{"compound": "Cd4HfSnO8", "space_group": "P2/m", "system": "at 7.5 GPa", "method": "r²SCAN", "maximum first-shell Cd–neighbour separation r_max [Å]": 2.486, "volume change [%]": -4.350}
{"compound": "diantimony tritelluride", "space_group": "R-3m", "method": "PET-MAD-S 1.6+D3(BJ) (machine-learned potential)", "mean atomic volume [Å^3/atom]": 32.9, "experimental value": "volume 31.24 Å³/atom (diffraction)"}
{"compound": "TaMo2B6", "space_group": "P6/mmm", "system": "+3% shear strain between [11-20] and [1-100]", "method": "PBEsol", "mean NN distance [Å]": 1.954, "shortest B nearest-neighbour distance [Å]": 1.742, "maximum first-shell B–neighbour separation r_max [Å]": 1.789}
{"compound": "Ni6GaSn", "space_group": "P-6m2", "method": "r²SCAN", "remark": "doubtful", "D(E) averaged from about 0.2 eV below to about 0.2 eV above E_F [states/eV per atom]": 0.802}
{"compound": "Ge3Si2C7", "space_group": "Cm", "system": "+2.4% biaxial strain in the (100) plane, other dimensions held", "method": "PBE", "theoretical VBM–CBM gap [eV]": 0.00}
{"compound": "ordered Sn0.25Ge0.25Si0.5O2", "space_group": "C2", "system": "+2% uniaxial strain along [100]", "method": "PBE", "effective mass of electrons [m_e]": 0.61}
{"compound": "ordered W0.5Mo0.5O3", "space_group": "P4/n", "system": "-1% uniaxial strain along [100]", "method": "PET-OMat-S (machine-learned potential)", "mean atomic volume [Å^3/atom]": 14.0}
{"compound": "Ba3Cd2As4", "space_group": "C2/m", "system": "+1% biaxial strain in the (100) plane, other dimensions held", "method": "PBE", "theoretical VBM–CBM gap [eV]": 0.00}
{"compound": "ordered Cd0.5Zn1.5SnO4", "space_group": "Imm2", "method": "PBEsol", "mean atomic volume [Å^3/atom]": 12.3}
{"compound": "ordered Si0.5Sn0.5", "space_group": "P6_3mc", "method": "CHGNet 0.3.0 (machine-learned potential)", "mean atomic volume [Å^3/atom]": 27.7}
{"compound": "ordered Mg0.5Zn0.5O", "space_group": "P3m1", "system": "-3% uniaxial strain along [0001]", "method": "rigid-ion Morse (force field)", "mean atomic volume [Å^3/atom]": 11.7}
{"compound": "VPtTe4", "space_group": "P2/m", "system": "-1% biaxial strain in the (001) plane", "method": "PBE+D3(BJ)", "unit-cell edge length a [Å]": 5.590, "b-axis lattice constant [Å]": 3.796, "unit cell dimension c [Å]": 6.925, "density [g/cm3]": 8.550, "mean NN distance [Å]": 2.690, "shortest Te nearest-neighbour distance [Å]": 2.676}
{"compound": "LiAg3", "space_group": "I4/mmm", "method": "PBEsol", "mean atomic volume [Å^3/atom]": 16.0}
{"compound": "AgTlS", "space_group": "Pnma", "method": "HSE06", "theoretical VBM–CBM gap [eV]": 1.09}
{"compound": "K4Ni2O5", "space_group": "P2_1/c", "method": "PBE+U", "mean atomic volume [Å^3/atom]": 16.8}
{"compound": "ZrWSn2Se4S4", "space_group": "C2/m", "system": "-0.75% biaxial strain in the (100) plane", "method": "revPBE", "theoretical VBM–CBM gap [eV]": 0.00}
{"compound": "NbTaSi4", "space_group": "F222", "method": "PBE", "heat of formation [eV/atom]": -0.47}
{"compound": "LaF3", "space_group": "P-3m1", "system": "at 12 GPa", "method": "LAK", "mean atomic volume [Å^3/atom]": 15.6, "experimental value": "LaF3 (P-3c1) at ambient pressure: volume 13.69 Å³/atom (diffraction)"}
{"compound": "CaCr2GeO6", "space_group": "Cc", "method": "PBE+U", "magnetic moment per atom [μB/atom]": 0.60}
{"compound": "SnGe2N4", "space_group": "Imma", "method": "PBE", "effective mass of electrons [m_e]": 0.13}
{"compound": "LiCd2Al2", "space_group": "P4/nmm", "method": "PBEsol", "remark": "doubtful", "D(E) averaged from about 0.2 eV below to about 0.2 eV above E_F [states/eV per atom]": 0.298}
{"compound": "magnesium metagermanate", "space_group": "I4/mcm", "system": "at 2.5 GPa", "method": "PBE", "volume change [%]": -1.339}
{"compound": "CuZn5O6", "space_group": "P-4m2", "method": "PBEsol", "magnetic moment per atom [μB/atom]": 0.08}
{"compound": "CsInHf2Se6", "space_group": "Amm2", "system": "at 4 GPa", "method": "LAK", "D(E) averaged from about 0.2 eV below to about 0.2 eV above E_F [states/eV per atom]": 0.137}